PdTa2O6 [No. 136] by PBEsol => reflectance at 589 nm 20.43 %, refractive index at 589 nm 2.436, extinction coefficient at 589 nm 0.662, refractive index at 193 nm 1.954, extinction coefficient at 193 nm 1.325
PbMn2F6 [No. 162] by PET-OMat-S (machine-learned potential) => elastic constant C44 30.26 GPa, Poisson's ratio (Hill average) 0.337, longitudinal speed of sound in a polycrystal 4.234 km/s, transverse speed of sound in a polycrystal 2.102 km/s, elastic Debye temperature 277.5 K
Ca6W2N6O [No. 148], at 9 GPa by PBEsol => calculated smallest direct gap 1.323 eV
V3Co [Pm-3n], +3% uniaxial strain along [110] by r2SCAN => volume 12.4 Å³ per atom
LuF3 [Pm-3m], +1.2% uniaxial strain along [001] by PBEsol => lowest optical phonon at the zone centre (negative if imaginary) 94.95 cm⁻¹, mean electronic relative permittivity 2.026, long-wavelength refractive index (mean over directions) 1.423, birefringence (extraordinary less ordinary index) 0.001; vs measured: unstrained LuF3 (Pnma): electronic permittivity = 2.453 (along c, 295 K, polarized infrared reflectance), refractive index = 1.525 (at 589 nm)
Y2SiCrO8 [I-4] by mBJ => calculated smallest direct gap 1.177 eV
Ti2Si2O7 [C2/m], +2.25% uniaxial strain along [010] by r2SCAN (remark: doubtful: it relaxed to a cell whose proportions differ from the given one's by over 8%) => largest spin moment on one atom 0.904 μB, energy relative to the unstrained cell 2.000 meV/atom, uniaxial stress, positive in tension 2.804 GPa
BaNi2Zn3 [Cmcm] by r2SCAN => lattice constant a 10.50 Å, lattice constant b 7.850 Å, lattice constant c 5.169 Å, density 7.029 g/cm³, mean distance to the nearest neighbour 2.587 Å, shortest distance from Zn to its first shell of neighbours 2.457 Å
C18H14O2Se2 [No. 2], -0.75% biaxial strain in the (010) plane by evGW0@r2SCAN => calculated smallest direct gap 2.424 eV
AlB4N5 [No. 44] by HSE12s => calculated smallest direct gap 4.899 eV, median energy of the optical transitions 13.07 eV
La2Ni4ZnGa3 [No. 115] by r2SCAN => lattice constant a 4.227 Å, lattice constant c 9.667 Å, density 7.568 g/cm³, mean distance to the nearest neighbour 2.573 Å
MgCd3Se3Te [Pmm2] by PBEsol => reflectance at 589 nm 36.19 %, refractive index at 589 nm 3.973, extinction coefficient at 589 nm 0.419, refractive index at 193 nm 1.331, extinction coefficient at 193 nm 1.757
3R-copper indium oxide, +2.25% shear strain between [0001] and [11-20] by PBEsol => energy relative to the unstrained cell 0.387 meV/atom, shear stress 0.405 GPa
InGa2BP4 [No. 115] by N12-SX => calculated smallest direct gap 1.340 eV
cubic cesium cadmium chloride [No. 221] by PBEsol => shear modulus (Hill average) 16.52 GPa, Young's modulus (Hill average) 43.04 GPa, elastic constant C11 65.39 GPa, elastic constant C12 21.83 GPa, elastic constant C44 13.71 GPa
Ni (nickel) [No. 139] by PBEsol => density of states within about 0.2 eV of the Fermi level 1.413 states/eV per atom, mean Fermi velocity 3.175 10⁵ m/s, spin polarisation near the Fermi level -65.89 %, largest spin moment on one atom 0.616 μB; vs measured: Ni (Fm-3m): ordered moment = 0.62 μB (for Ni, neutron scattering)
CN6O [Pnma] by r2SCAN+D3(BJ) (remark: doubtful: the pseudopotential, basis or grid may have caused an error) => volume 12.8 Å³ per atom; vs measured: volume = 13.58 Å³/atom (150 K, diffraction)
TaW5Mo4 [P4/mmm], +1.5% biaxial strain in the (001) plane by r2SCAN-L => reflectance at 589 nm 57.83 %, refractive index at 589 nm 3.810, extinction coefficient at 589 nm 3.606, refractive index at 193 nm 0.994, extinction coefficient at 193 nm 3.090
BiNbO4 (bismuth niobate) [No. 2], +1% biaxial strain in the (010) plane by PBEsol => calculated band gap 2.70 eV; vs measured: BiNbO4 (P-1): optical gap = 3.36 eV (at an unstated temperature, by diffuse reflectance, on a polycrystal)
Cu2ZnSiS2Se2 [Fmm2], at 8 GPa by r2SCAN => hole mass (harmonic mean over directions) 0.473 m_e
A15 trimolybdenum silicide [No. 223], -4.5% uniaxial strain along [001] by PBEsol => energy relative to the unstrained cell 45.59 meV/atom, uniaxial stress, positive in tension -23.16 GPa
URhAl [No. 189], +1.5% uniaxial strain along [0001] by r2SCAN => magnetic moment 0.74 μB per atom; vs measured: URhAl (P-62m): net moment = 0.35 μB/atom (at 2 K, by magnetometry, on a single crystal)
octafluoronaphthalene (C10F8), +1.6% uniaxial strain along [010] by PET-OMat-S+D3(BJ) (machine-learned potential) => energy relative to the unstrained cell 0.018 meV/atom, uniaxial stress, positive in tension 0.045 GPa
TaIr2 [No. 65], -3% uniaxial strain along [100] by PET-OMat-S (machine-learned potential) => energy relative to the unstrained cell 12.72 meV/atom, uniaxial stress, positive in tension -8.803 GPa
HfGeN2O [No. 9], -1% biaxial strain in the (001) plane by r2SCAN => volume 16.8 Å³ per atom
VNbFe4 [F-43m] by r2SCAN => density 7.761 g/cm³, mean distance to the nearest neighbour 2.535 Å, lattice constant a 6.799 Å, mean distance from the Nb site to its 16 nearest neighbours 2.851 Å
Sr2Ta2O7 (strontium pyrotantalate) [No. 36], +0.75% uniaxial strain along [010] by r2SCAN => volume 14.2 Å³ per atom; vs measured: unstrained Sr2Ta2O7 (Cmc21): volume = 13.84 Å³/atom (diffraction)
rock-salt vanadium nitride [No. 225], at 4 GPa by HSEsol => calculated band gap 0.00 eV; vs measured: VN (NaCl type, Fm-3m) at ambient pressure: band gap = 0 eV (a metal, no gap)
Sc4Co2PdZn [No. 166], spins ferromagnetic by vdW-DF2 => density of states within about 0.4 eV of the Fermi level 0.698 states/eV per atom, spin polarisation near the Fermi level 0.86 %, largest spin moment on one atom 0.303 μB
Zn2HgSe2Te [No. 8] by PET-OMat-S (machine-learned potential) => formation energy -0.46 eV per atom
Ca2HfS2Se2 [No. 139] by r2SCAN => formation energy -1.89 eV per atom
SrMoW5S8 [No. 1] by r2SCAN => lattice constant a 6.563 Å, lattice constant b 6.635 Å, lattice constant c 6.678 Å, density 7.765 g/cm³, mean distance to the nearest neighbour 2.451 Å, shortest distance from Sr to its first shell of neighbours 2.851 Å